PET-OMat-S (machine-learned potential) run on cubic NiCuZnAl (F-43m) finished: G_VRH = 50.14 GPa, E_VRH = 133.8 GPa, C11 = 157.1 GPa, C12 = 123.6 GPa, C44 = 100.1 GPa, Voigt-Reuss-Hill Poisson ratio ν_VRH = 0.335
PET-OMAD-S (machine-learned potential) run on tetragonal Ti2V2Ir (I4/mmm) finished: G_VRH = 53.13 GPa, E_VRH = 144.6 GPa, C11 = 256.8 GPa, C12 = 126.0 GPa, C13 = 129.5 GPa, C33 = 271.8 GPa
PBEsol run on rhombohedral ScInSe2 (R-3m) finished: G_VRH = 28.60 GPa, E_VRH = 71.59 GPa, C11 = 86.03 GPa, C12 = 23.76 GPa, C13 = 30.72 GPa, C33 = 90.63 GPa
r²SCAN run on monoclinic BaGe2Sb2 (C2/m) finished: G_VRH = 21.03 GPa, E_VRH = 53.43 GPa, Voigt-Reuss-Hill Poisson ratio ν_VRH = 0.270, longitudinal acoustic velocity (polycrystalline average) = 3.413 km s⁻¹, polycrystalline shear wave velocity = 1.915 km s⁻¹, Debye temperature derived from elastic moduli = 203.1 K
MACE-MPA-0 (machine-learned potential) run on Sc6Au5Ga (Cmmm) finished: G_VRH = 39.24 GPa, E_VRH = 101.7 GPa, Voigt-Reuss-Hill Poisson ratio ν_VRH = 0.296, longitudinal acoustic velocity (polycrystalline average) = 3.815 km s⁻¹, polycrystalline shear wave velocity = 2.055 km s⁻¹, Debye temperature derived from elastic moduli = 252.8 K
HSE06 run on triclinic Na2In2AsP (P-1) finished: G_VRH = 15.93 GPa, E_VRH = 41.16 GPa, enthalpy of mixing ΔH_mix from the C2/m end members NaInP and NaInAs = 0.914 meV per atom, Voigt-Reuss-Hill Poisson ratio ν_VRH = 0.292, longitudinal acoustic velocity (polycrystalline average) = 3.667 km s⁻¹, polycrystalline shear wave velocity = 1.986 km s⁻¹
PET-OMat-S (machine-learned potential) run on monoclinic Ta2Pt4Ni3 (C2/m) finished: G_VRH = 88.07 GPa, E_VRH = 235.6 GPa, Voigt-Reuss-Hill Poisson ratio ν_VRH = 0.337, longitudinal acoustic velocity (polycrystalline average) = 4.604 km s⁻¹, polycrystalline shear wave velocity = 2.281 km s⁻¹, Debye temperature derived from elastic moduli = 313.5 K
PBEsol run on tetragonal MgAg2SiS4 (I-42m) finished: G_VRH = 18.05 GPa, E_VRH = 49.75 GPa, C11 = 84.10 GPa, C12 = 61.39 GPa, C13 = 59.28 GPa, C33 = 84.14 GPa
PET-MAD-S 1.6 (machine-learned potential) run on monoclinic K2Zn2ScInCl12 (C2) finished: G_VRH = 9.42 GPa, E_VRH = 24.41 GPa, highest Γ-point phonon frequency of the simulation cell = 310.5 cm^-1, enthalpy of mixing ΔH_mix from the P312 end members KZnInCl6 and KZnScCl6 = 0.440 meV per atom, Voigt-Reuss-Hill Poisson ratio ν_VRH = 0.295, longitudinal acoustic velocity (polycrystalline average) = 3.510 km s⁻¹
MACE-MPA-0 (machine-learned potential) run on Mg2SnSiAs4 (I-4) finished: G_VRH = 21.78 GPa, E_VRH = 58.70 GPa, C11 = 87.79 GPa, C12 = 54.86 GPa, C13 = 54.59 GPa, C33 = 75.75 GPa
PBEsol run on rhombohedral Na3YCl6 (R-3) finished: G_VRH = 9.33 GPa, E_VRH = 24.51 GPa, C11 = 30.63 GPa, C12 = 14.58 GPa, C13 = 17.97 GPa, C33 = 36.97 GPa
PET-MAD-S 1.6 (machine-learned potential) run on monoclinic Ru3OsTe4Se4 (C2/m) finished: G_VRH = 74.67 GPa, E_VRH = 183.1 GPa, highest Γ-point phonon frequency of the simulation cell = 254.3 cm^-1, enthalpy of mixing ΔH_mix from the P2/m end members OsTeSe and RuTeSe = -0.165 meV per atom, Voigt-Reuss-Hill Poisson ratio ν_VRH = 0.226, longitudinal acoustic velocity (polycrystalline average) = 4.933 km s⁻¹
PET-OMAD-S (machine-learned potential) run on tetragonal Ca3PClBr2 (P4/mmm) finished: G_VRH = 26.78 GPa, E_VRH = 65.08 GPa, C11 = 96.54 GPa, C12 = 11.36 GPa, C13 = 9.48 GPa, C33 = 89.41 GPa
HSE06 run on Gd2S3-type Sc2O3 (Pnma) finished: G_VRH = 81.07 GPa, E_VRH = 210.0 GPa, Voigt-Reuss-Hill Poisson ratio ν_VRH = 0.295, longitudinal acoustic velocity (polycrystalline average) = 7.925 km s⁻¹, polycrystalline shear wave velocity = 4.272 km s⁻¹, Debye temperature derived from elastic moduli = 652.3 K; vs experiment: Sc2O3 (Ia-3): Young's modulus = 221 GPa, Poisson's ratio = 0.288 (polycrystal, 99.8% dense, ultrasonic pulse-echo), longitudinal speed of sound = 8.803 km/s (polycrystal, 99.8% dense, ultrasonic pulse-echo), transverse speed of sound = 4.8 km/s (at room temperature, by ultrasonic pulse-echo, on a polycrystal); Sc2O3 (cubic, Ia-3): shear modulus = 90 GPa (293 K)
MACE-MPA-0 (machine-learned potential) run on Zr2ZnAl (Amm2) finished: G_VRH = 51.95 GPa, E_VRH = 132.5 GPa, Voigt-Reuss-Hill Poisson ratio ν_VRH = 0.276, longitudinal acoustic velocity (polycrystalline average) = 5.303 km s⁻¹, polycrystalline shear wave velocity = 2.952 km s⁻¹, Debye temperature derived from elastic moduli = 365.9 K
PET-OMAD-S (machine-learned potential) run on rhombohedral LuScC3N6 (R3) finished: G_VRH = 32.39 GPa, E_VRH = 86.25 GPa, highest Γ-point phonon frequency of the simulation cell = 2057 cm^-1, enthalpy of mixing ΔH_mix from the R32 end members Lu2C3N6 and Sc2C3N6 = 4.330 meV per atom, Voigt-Reuss-Hill Poisson ratio ν_VRH = 0.332, longitudinal acoustic velocity (polycrystalline average) = 5.949 km s⁻¹
SevenNet-l3i5 (machine-learned potential) run on Ru3Ir2Co (P-3m1) finished: G_VRH = 90.92 GPa, E_VRH = 241.4 GPa, C11 = 429.6 GPa, C12 = 207.9 GPa, C13 = 123.1 GPa, C33 = 361.6 GPa
MACE-MPA-0 (machine-learned potential) run on hexagonal Zr3PtCu2Al3 (P-62m) finished: G_VRH = 54.58 GPa, E_VRH = 141.3 GPa, C11 = 172.7 GPa, C12 = 69.44 GPa, C13 = 95.72 GPa, C33 = 169.1 GPa
MACE-MPA-0 (machine-learned potential) run on monoclinic V4FeCo3Pt2Ni6 (C2) finished: G_VRH = 96.33 GPa, E_VRH = 250.7 GPa, highest Γ-point phonon frequency of the simulation cell = 281.7 cm^-1, enthalpy of mixing ΔH_mix from the I4mm end members V2Fe2PtNi3 and V2Co2PtNi3 = -5.075 meV per atom, Voigt-Reuss-Hill Poisson ratio ν_VRH = 0.301, longitudinal acoustic velocity (polycrystalline average) = 5.795 km s⁻¹
MEAM (force field) run on orthorhombic Ni5Al (Pmmn) (remark: doubtful: it relaxed to a cell whose proportions differ from the given one's by over 8%) finished: G_VRH = 101.5 GPa, E_VRH = 256.9 GPa, Voigt-Reuss-Hill Poisson ratio ν_VRH = 0.265, longitudinal acoustic velocity (polycrystalline average) = 6.346 km s⁻¹, polycrystalline shear wave velocity = 3.587 km s⁻¹, Debye temperature derived from elastic moduli = 530.2 K
PBEsol run on trigonal ScCuS2 (P3m1) finished: G_VRH = 40.91 GPa, E_VRH = 107.6 GPa, C11 = 163.2 GPa, C12 = 65.31 GPa, C13 = 61.53 GPa, C33 = 167.2 GPa
PET-OMat-S (machine-learned potential) run on tetragonal MnFe2B (I-4) finished: G_VRH = 104.2 GPa, E_VRH = 261.0 GPa, C11 = 275.7 GPa, C12 = 140.5 GPa, C13 = 97.54 GPa, C33 = 357.0 GPa
PET-OMat-S (machine-learned potential) run on hexagonal FeCo7 (P-6m2) finished: G_VRH = 83.85 GPa, E_VRH = 206.4 GPa, C11 = 265.6 GPa, C12 = 102.0 GPa, C13 = 42.62 GPa, C33 = 252.3 GPa
MACE-MPA-0 (machine-learned potential) run on rhombohedral Mg2NiPdO6 (R3) finished: G_VRH = 55.22 GPa, E_VRH = 144.6 GPa, highest Γ-point phonon frequency of the simulation cell = 546.7 cm^-1, enthalpy of mixing ΔH_mix from the R-3 end members MgNiO3 and MgPdO3 = -3.512 meV per atom, Voigt-Reuss-Hill Poisson ratio ν_VRH = 0.309, longitudinal acoustic velocity (polycrystalline average) = 6.341 km s⁻¹